C6H12Br2N4NiO2 (P21/c): theory against experiment

Volume: calculated: r2SCAN+rVV10 10.91 Å³/atom | expt.: 11.40 Å³/atom (223 K, diffraction)